Simulation summary

trigonal B1 Ir1 Lu1 Ni1 (P3_212) by r²SCAN => calculated band gap 0.00 eV
hexagonal C1 F1 O3 Sr1 Tl1 (P-6m2) by r²SCAN => calculated band gap 4.02 eV
NaAsSe2 (Pm) by G0W0 with spin-orbit coupling => calculated band gap 0.73 eV; vs experimental value: NaAsSe2 (Pc): band gap = 1.75 eV (powder, optical absorption edge)
orthorhombic Y(CO3)(OH) (Fdd2) by r²SCAN => calculated band gap 5.75 eV
monoclinic B1 Cl3 H4 Li4 (Cc) by HSE06 => calculated band gap 7.65 eV
CuZn2ScS4 (R3m) by HSE06 => calculated band gap 2.05 eV
tetragonal Cl4 Cs2 F1 Pd1 (I4/mmm) by PBEsol => calculated band gap 0.80 eV
BiB3S6 (P-6c2) by HSE06 => calculated band gap 2.41 eV
cubic H6 Sr2 Zn1 (Fm-3m) by r2SCAN+rVV10 => calculated band gap 1.83 eV
monoclinic Nb1 S2 Se1 (P2_1/m) by r2SCAN+rVV10 => calculated band gap 0.00 eV
tetragonal Al1 Ga1 Hg1 Se4 (I-4) by GW (G₀W₀@r2SCAN) => calculated band gap 2.33 eV
tetragonal Lu1 S2 Sc1 (P4/mmm) by r²SCAN => calculated band gap 0.00 eV
monoclinic Cl14 Po3 Zr3 (P2) by HSE06+D3 => calculated band gap 1.81 eV
trigonal F2 O6 P2 Ti1 (P-3m1) by HSE06 => calculated band gap 4.03 eV
inverse spinel dizinc stannate (Imma) by evGW0 => calculated band gap 3.55 eV
orthorhombic Cu1 Li1 Pd1 (Cmmm) by PBE => calculated band gap 0.00 eV
MgZn3O4 (Pm-3m) by evGW0 => calculated band gap 3.86 eV; vs experimental value: MgZn3O4 (alloy, P63mc): band gap = 3.83 eV (film, optical absorption)
monoclinic Cs1 Ga1 Se1 Te1 (C2/m) by DD-r2SCANH with spin-orbit coupling => calculated band gap 3.07 eV
tetragonal Au5 Cd6 O2 Sr2 (I4/mmm) by r2SCAN+rVV10 => calculated band gap 0.00 eV
orthorhombic La2 O6 U1 (Immm) by r²SCAN => calculated band gap 2.03 eV
AgCd2AlSe4 (I-42m) by HSE06 => calculated band gap 1.85 eV
hexagonal lithium zinc phosphide (LiZnP) (P6_3mc) by HSE06 => calculated band gap 1.99 eV; vs experimental value: LiZnP (half-Heusler, F-43m): band gap = 2.04 eV
hexagonal As1 Ga1 O3 (P6_3mc) by HSE06 => calculated band gap 5.03 eV
rhombohedral Pb4 Sr3 Te7 (R3) by HSE06 => calculated band gap 2.18 eV
monoclinic Al1 Cl1 S4 Sb2 (C2/m) by HSE06 => calculated band gap 2.02 eV
Cs2Zn10P3Br13 (Cm) by HSE06 => calculated band gap 3.27 eV
monoclinic thallium tetrachloroaurate (TlAuCl4) (C2/c) by HSE06 => calculated band gap 1.92 eV
orthorhombic Cl1 Cu1 Hg1 S1 (Pmma) by HSE06 => calculated band gap 2.05 eV; vs experimental value: Cl1 Cu1 Hg1 S1 (orthorhombic): band gap = 1.52 eV (298 K)
cubic F7 Li4 Sc1 (F-43m) by HSE06 => calculated band gap 9.63 eV
tetragonal ordered Ga0.5Al0.5Cl2 (P4/n) by r2SCAN+D4 => calculated band gap 4.45 eV
tetragonal ordered CaMn2As1.5P0.5 (P4mm) by HSE06 => calculated band gap 0.64 eV
rhombohedral C3 Li2 N6 Zr1 (R-3c) by HSE06 => calculated band gap 3.45 eV